Calculated properties

LDA run on Ca₂MnGaO₅ in Cm, P_O defect (next to 1 Ga), 1 in 20 finished: DOS within ~0.4 eV of EF = 0.091 states/eV per atom, spin polarization near the Fermi level = 93.89 %, net μ_spin per cell = 15 μ_B, highest spin moment of any atom = 3.846 μ_B
HSE run on Ba₂Cu₂O₃ in C2/m finished: shortest interatomic contact = 1.773 Å
HSE run on NbSn₂(100) slab in I4/mmm, 9.1 Å film (remark: doubtful: it includes the strain energy of another functional's geometry) finished: surface energy σ = 1.68 J m⁻²
PET-OMAD-S (machine-learned potential) run on Sc₈Pt₄Cu₂ZnCd in P2/m finished: volume per atom = 17.4 Å³/atom
HSE run on Pd₄Au₂Ag in P1, V_Pd (q = 0) defect (site 8 of 8), 28-atom cell finished: DOS within ~0.4 eV of EF = 0.602 states/eV per atom
r²SCAN+rVV10 run on GeI₂ in R3̄m, nanosheet, 1 layer finished: conduction-band effective mass = 0.24 m_0
PBEsol+DMFT run on Ta4Mo in I4/mmm finished: largest persistent d-electron local moment in the paramagnet = 0.097 μ_B, max. d-shell μ_inst = 1.721 μ_B, mass enhancement m*/m = 1.023
mBEEF run on CaZnSbH(112̄0) slab in R3m, 8.6 Å film finished: E_vac − E_VBM = 4.56 eV
GGA-PBEsol run on CaAu₂GaAl in P4/nmm finished: C33 = 127.3 GPa, C44 = 24.69 GPa, ν_VRH = 0.390, longitudinal wave velocity of the polycrystalline aggregate = 3.623 km/s, transverse elastic wave velocity in the polycrystal = 1.540 km/s, Debye temperature ΘD from the average sound velocity = 191.5 K
GGA-PBEsol run on FrCdI₃(001) slab in C2/m, 12.2 Å film finished: E_vac − E_VBM = 5.82 eV
r²SCAN+SOC run on AgCu₂SbTe₄ in I4̄2m, Bi_Te defect, 1 in 20 (remark: doubtful: it includes the strain energy of another functional's geometry) finished: substitution energy E_sub = 0.77 eV
r²SCAN run on SnGe₁₁ in C222, V_Ge (q = 0) defect (site 5 of 5), 24-atom cell, Sn-rich finished: defect formation energy = 2.67 eV
GGA-PBEsol run on Ba₂MnZn₂As₂O₂ in I4/mmm, V_Zn (q = 0) defect, 36-atom cell finished: mean outward displacement of first-shell atoms from the defect site = 0.019 Å, largest atomic shift in the host crystal = 0.160 Å
HSE run on CuSnSbSe₃(010) slab in P2₁/m, 8.0 Å film finished: calculated smallest direct gap = 1.157 eV
r²SCAN run on AuCu in R-3m finished: ΔHf = 0.02 eV per atom [lab value: AuCu (P4/mmm): formation enthalpy = -18 kJ/mol]
r²SCAN+D3(BJ) run on GeSSe in Pmm2, nanosheet, 1 layer (remark: doubtful) finished: E_vac − E_CBM = 3.90 eV